Simulation summary

rubidium hexaiodotellurate (Fm-3m, No. 225) by r²SCAN+rVV10 → formation energy -0.88 eV per atom
Co2FeGa (Fm-3m) by BEEF-vdW → formation energy -0.21 eV per atom; vs experiment: formation enthalpy = -103 kJ/mol (give or take 0.027, at 298 K, by direct synthesis calorimetry)
iron pyroborate (P-1, No. 2) by r²SCAN0 → formation energy -2.32 eV per atom
Cd2SnO4 (Pbam) by DFT-PBE → formation energy -1.31 eV per atom